TiTaO4 (Pmn21), -1% biaxial strain in the (100) plane | DFT-PBE | unit-cell edge length a: 3.039 angstrom | b: 9.482 angstrom | length of lattice vector c: 4.723 angstrom | calculated density: 7.146 g cm⁻³ | mean nearest-neighbour distance: 1.972 angstrom | shortest O nearest-neighbour distance: 1.928 angstrom
Sc$_{3}$InGa$_{2}$N$_{6}$ (P3m1), -2.4% biaxial strain in the (0001) plane | DFT-r2SCAN | unit-cell edge length a: 3.078 angstrom | length of lattice vector c: 15.37 angstrom | calculated density: 6.231 g cm⁻³ | mean nearest-neighbour distance: 2.172 angstrom | shortest Sc nearest-neighbour distance: 2.194 angstrom | d$_{max}$ from Sc to its first coordination shell: 2.214 angstrom
Fe$_{3}$PtPdNi (Amm2), -1.6% uniaxial strain along [100] | DFT-PBE | unit-cell edge length a: 2.631 angstrom | b: 7.444 angstrom | length of lattice vector c: 15.95 angstrom | calculated density: 11.22 g cm⁻³ | mean nearest-neighbour distance: 2.576 angstrom | shortest Fe nearest-neighbour distance: 2.528 angstrom
SnSi$_{3}$C$_{2}$Ge$_{2}$ (P3m1) | DFT-PBEsol | unit-cell edge length a: 3.589 angstrom | length of lattice vector c: 12.04 angstrom | calculated density: 4.601 g cm⁻³ | mean nearest-neighbour distance: 2.069 angstrom
In3GaN4 (Cm), +2.4% biaxial strain in the (100) plane | DFT-PBEsol | unit-cell edge length a: 12.57 angstrom | b: 3.525 angstrom | length of lattice vector c: 6.124 angstrom | calculated density: 6.575 g cm⁻³ | mean nearest-neighbour distance: 2.068 angstrom | shortest Ga nearest-neighbour distance: 1.972 angstrom
Mg$_{2}$CdZnO$_{4}$ (Pm) | DFT-r2SCAN | unit-cell edge length a: 5.326 angstrom | b: 3.319 angstrom | length of lattice vector c: 5.836 angstrom | calculated density: 4.675 g cm⁻³ | mean nearest-neighbour distance: 1.994 angstrom | β (conventional cell): 90.41 degrees
Sn$_{2}$SiS$_{4}$ (P2$_{1}$/c), +3% uniaxial strain along [010] | rev-vdW-DF2 | unit-cell edge length a: 8.151 angstrom | b: 8.496 angstrom | length of lattice vector c: 11.10 angstrom | calculated density: 3.819 g cm⁻³ | mean nearest-neighbour distance: 2.301 angstrom | shortest Sn nearest-neighbour distance: 2.704 angstrom; vs measured: unstrained Sn2SiS4 (monoclinic, P21/c): density 3.869 g/cm³ (X-ray density)
berndtite (SnS$_{2}$) (P$\bar{3}$m1), -2.4% uniaxial strain along [1-100] | PBE+D3(BJ) | unit-cell edge length a: 3.609 angstrom | length of lattice vector c: 5.850 angstrom | calculated density: 4.532 g cm⁻³ | mean nearest-neighbour distance: 2.554 angstrom | shortest Sn nearest-neighbour distance: 2.554 angstrom | d$_{max}$ from Sn to its first coordination shell: 2.585 angstrom; vs measured: unstrained SnS2 (2H, P-3m1): a = 3.638 Å; unstrained SnS2 (berndtite, P-3m1): density 4.5 g/cm³ (synthetic)
rutile-type CoF$_{2}$, -0.8% biaxial strain in the (001) plane | DFT-PBEsol | unit-cell edge length a: 4.579 angstrom | length of lattice vector c: 3.213 angstrom | calculated density: 4.779 g cm⁻³ | mean nearest-neighbour distance: 1.968 angstrom | shortest Co nearest-neighbour distance: 1.968 angstrom | d$_{max}$ from Co to its first coordination shell: 2.048 angstrom; vs measured: unstrained CoF2 (P42/mnm): density 4.46 g/cm³ (298 K); unstrained CoF2 (rutile, P42/mnm): a = 4.7, c = 3.18 Å
BaGeF$_{6}$ (R$\bar{3}$m) | DFT-PBE | unit-cell edge length a: 7.497 angstrom | length of lattice vector c: 7.219 angstrom | calculated density: 4.592 g cm⁻³ | mean nearest-neighbour distance: 1.964 angstrom | shortest F nearest-neighbour distance: 1.835 angstrom | d$_{max}$ from F to its first coordination shell: 1.835 angstrom; vs measured: a = 7.3, c = 7.11 Å (BaSiF6 type), density 4.56 g/cm³
ordered In$_{0.25}$Ga$_{0.75}$N (Amm2), -1% biaxial strain in the (010) plane | DFT-PBE | unit-cell edge length a: 3.269 angstrom | b: 6.661 angstrom | length of lattice vector c: 9.287 angstrom | calculated density: 6.241 g cm⁻³ | mean nearest-neighbour distance: 1.982 angstrom | shortest N nearest-neighbour distance: 1.937 angstrom
Rb$_{3}$Co$_{2}$Nb$_{3}$O$_{12}$ (P$\bar{6}$2m) | PBE+U | unit-cell edge length a: 9.651 angstrom | length of lattice vector c: 3.971 angstrom
Pr2Fe2Pt6P (Amm2) | DFT-PBE | unit-cell edge length a: 4.291 angstrom | b: 17.99 angstrom | length of lattice vector c: 5.155 angstrom
In5S5Cl (P21/m), +1.5% biaxial strain in the (001) plane | DFT-PBE | unit-cell edge length a: 9.212 angstrom | b: 4.044 angstrom | length of lattice vector c: 15.09 angstrom | calculated density: 4.559 g cm⁻³ | mean nearest-neighbour distance: 2.657 angstrom | shortest S nearest-neighbour distance: 2.541 angstrom; vs measured: In5S5Cl (P21/m): a = 8.927, b = 3.906, c = 14.951 Å (X-ray diffraction, on the paper's own axes)
V$_{2}$WGe$_{6}$ (C222) | DFT-PBE | unit-cell edge length a: 4.853 angstrom | b: 8.399 angstrom | length of lattice vector c: 6.647 angstrom | calculated density: 8.844 g cm⁻³ | mean nearest-neighbour distance: 2.605 angstrom
cubic PbHfO$_{3}$ (Pm$\bar{3}$m) | DFT-PBEsol | unit-cell edge length a: 4.107 angstrom | calculated density: 10.39 g cm⁻³ | mean nearest-neighbour distance: 2.224 angstrom | shortest O nearest-neighbour distance: 2.054 angstrom | d$_{max}$ from O to its first coordination shell: 2.054 angstrom
PdGeO$_{2}$ (R$\bar{3}$m), +1.2% biaxial strain in the (0001) plane | DFT-PBEsol | unit-cell edge length a: 3.015 angstrom | length of lattice vector c: 18.61 angstrom | calculated density: 7.178 g cm⁻³ | mean nearest-neighbour distance: 2.033 angstrom | shortest Ge nearest-neighbour distance: 2.015 angstrom | d$_{max}$ from Ge to its first coordination shell: 2.015 angstrom
HfCl$_{3}$ (P6$_{3}$/mcm), at 1.5 GPa | r²SCAN+D3(BJ) | unit-cell edge length a: 6.117 angstrom | length of lattice vector c: 5.860 angstrom | calculated density: 4.982 g cm⁻³ | mean nearest-neighbour distance: 2.501 angstrom | shortest Cl nearest-neighbour distance: 2.501 angstrom | d$_{max}$ from Cl to its first coordination shell: 2.501 angstrom
TiTaW$_{2}$ (Cmm2) | DFT-PBEsol | unit-cell edge length a: 3.176 angstrom | b: 4.537 angstrom | length of lattice vector c: 9.010 angstrom | calculated density: 15.26 g cm⁻³ | mean nearest-neighbour distance: 2.717 angstrom
ordered TiS$_{1.75}$Te$_{0.25}$ (Pm), +2% biaxial strain in the (001) plane | PBE+D3(BJ) | unit-cell edge length a: 5.926 angstrom | b: 3.359 angstrom | length of lattice vector c: 11.92 angstrom | calculated density: 3.804 g cm⁻³ | mean nearest-neighbour distance: 2.432 angstrom | shortest Ti nearest-neighbour distance: 2.352 angstrom
FeNi$_{2}$Ge (P4/mmm), -1% biaxial strain in the (001) plane | DFT-PBEsol (remark: not the ground state) | unit-cell edge length a: 3.495 angstrom | length of lattice vector c: 3.620 angstrom | calculated density: 9.232 g cm⁻³ | mean nearest-neighbour distance: 2.471 angstrom | shortest Ni nearest-neighbour distance: 2.471 angstrom | d$_{max}$ from Ni to its first coordination shell: 2.516 angstrom
NaLiMo$_{2}$O$_{4}$ (C2/m), -1.6% biaxial strain in the (100) plane | DFT-PBEsol | unit-cell edge length a: 11.21 angstrom | b: 2.766 angstrom | length of lattice vector c: 4.989 angstrom | calculated density: 6.188 g cm⁻³ | mean nearest-neighbour distance: 2.081 angstrom | shortest O nearest-neighbour distance: 2.033 angstrom
Ga$_{5}$AlN$_{5}$P (P3m1), +4.5% biaxial strain in the (0001) plane | DFT-PBE | unit-cell edge length a: 3.447 angstrom | length of lattice vector c: 16.07 angstrom | calculated density: 4.785 g cm⁻³ | mean nearest-neighbour distance: 2.013 angstrom | shortest N nearest-neighbour distance: 1.979 angstrom | d$_{max}$ from N to its first coordination shell: 2.070 angstrom
Sr$_{2}$TiNbO$_{6}$ (P4/mmm), +0.8% uniaxial strain along [110] | DFT-r2SCAN | unit-cell edge length a: 3.992 angstrom | length of lattice vector c: 7.944 angstrom | calculated density: 5.405 g cm⁻³ | mean nearest-neighbour distance: 2.137 angstrom | shortest Sr nearest-neighbour distance: 2.734 angstrom | d$_{max}$ from Sr to its first coordination shell: 2.900 angstrom